Calculated properties

Task: estimate the HSE result for a neutral nitrogen monovacancy (V<sub>N</sub>) (next to 1 Al and 3 Ga) in hexagonal GaAl<sub>2</sub>N<sub>3</sub> (P6<sub>3</sub>mc) (48-atom cell) (remark: doubtful).
Answer: net spin moment of the cell 0.500 μB and largest spin moment on one atom 0.076 μB

Q: What does revPBE give for rhombohedral SrHg (R-3m)?
A: The resistivity times mean free path, ρλ (along c) is 15.20 10⁻¹⁶ Ω m².

Q: What does GGA-PBE give for rhombohedral ScTiBiAlO<sub>6</sub> (R3) (remark: doubtful: it includes the strain energy of another functional's geometry)?
A: The energy of mixing from Sc2BiAlO6 and Ti2BiAlO6 in the R3 structure is 13.05 meV/atom.

Q: What does GGA-PBEsol give for Ge substituting for Si in Mn3Si (Fm-3m) (12.5% Ge) (remark: doubtful)?
A: The density of states within about 0.4 eV of the Fermi level is 0.844 states/eV per atom, the spin polarisation near the Fermi level is 71.24 %, the net spin moment of the cell is 8.503 μB and the largest spin moment on one atom is 2.309 μB.

Task: estimate the GGA-PBEsol result for the (100) surface of PtPdGeSi (Pmn21) (8.9 Å film).
Answer: mean distance to the nearest neighbour 2.414 Å, distance between the film's outermost nuclei 7.271 Å and shortest distance between two atoms 2.337 Å

Q: What does GGA-PBE give for tetragonal Ta<sub>2</sub>SiC (P4/mmm)?
A: The theoretical band gap is 0.00 eV.

Q: What does GGA-PBE give for a (11-20) film of PtCu (about 10 Å thick ({110} on the underlying cubic axes), with Co for the outermost Cu)?
A: The theoretical band gap is 0.00 eV.

Task: estimate the GGA-PBE result for Li2GeO3 (Cmc21).
Answer: energy of formation -1.93 eV per atom

Q: What does GGA-PBE give for B2 CsH?
A: The volume is 28.5 Å³ per atom.
When CsH (Fm-3m) is measured, the volume is 32.40 Å³/atom (diffraction).

Q: What does GGA-PBE give for triclinic In<sub>3</sub>GaTe<sub>4</sub> (P-1)?
A: The density of states within about 0.4 eV of the Fermi level is 0.413 states/eV per atom.

Task: estimate the GGA-PBEsol result for the (010) surface plane of orthorhombic Mg<sub>2</sub>Cu (Fddd) (6.7 Å film).
Answer: surface energy 1.11 J/m²

Task: estimate the GGA-PBEsol result for vanadium substituting for molybdenum in wolframite-type MnMoO<sub>4</sub> (1 in 4) (remark: doubtful).
Answer: net spin moment of the cell 0.078 μB and largest spin moment on one atom 3.359 μB